Volume: theory against experiment

VS (P63/mmc). Calculations give 15.67 Å³/atom with r2SCAN and 15.46 Å³/atom with r2SCAN+rVV10. In the lab it is 14.21 Å³/atom (diffraction).

C6H6N4 (P21/c). Calculations give 9.39 Å³/atom with r2SCAN+rVV10. In the lab it is 10.06 Å³/atom (200 K, diffraction).

C18H14O2S2 (P-1). Calculations give 10.28 Å³/atom with PET-MAD-S 1.6+D3(BJ) (machine-learned potential), 10.1 Å³/atom with r2SCAN+rVV10 and 10.32 Å³/atom with r2SCAN+D3(BJ)-ATM. Experiment gives 10.94 Å³/atom (293 K, diffraction).

NaNiZr2F11 (C2/m). Calculations give 14.07 Å³/atom with r2SCAN+U and 14.57 Å³/atom with PBE. Measurements give 13.85 Å³/atom (293 K, diffraction).